| Compound | Symmetry | Theory | Remark | Result | experimental value |
|---|---|---|---|---|---|
| zinc-blende indium phosphide | - | DFT (PBEsol) | doubtful | mean electronic dielectric constant ε_∞ 12.41; direction-averaged n(0) 3.522 | electronic permittivity 9.52 (300 K), refractive index 3.05 (at 10000 nm) |
| TiZrGeSi3 | C222, #21 | DFT (PBE) | - | density of electronic states g(E) within roughly 0.4 eV on either side of the Fermi level 0.347 states/eV per atom | - |
| CoNi3Si4 | R3 | DFT (LDA) | - | density of electronic states g(E) within roughly 0.2 eV on either side of the Fermi level 0.318 states/eV per atom | - |
| BaSrHf2O6 | Amm2 | DFT (PBEsol) | - | atomic volume 14 Å^3/atom | - |
| LuYAl2O6 | R32 | DFT (r2SCAN) | - | m_e* 1.14 m_e | - |
| wurtzite cadmium telluride | P63mc, #186 | SCAN | - | atomic volume 35 Å^3/atom | CdTe (F-43m): volume 34.01 Å³/atom (diffraction) |
| Ba3HfZr2O9 | Cmmm | DFT (PBE) | - | enthalpy of formation -3.3 eV per atom | - |
| Mo2Cu | Fm-3m, #225 | DFT (PBEsol) | - | density of electronic states g(E) within roughly 0.2 eV on either side of the Fermi level 0.909 states/eV per atom; Fermi-surface average of v_F 4.537 10⁵ m/s | - |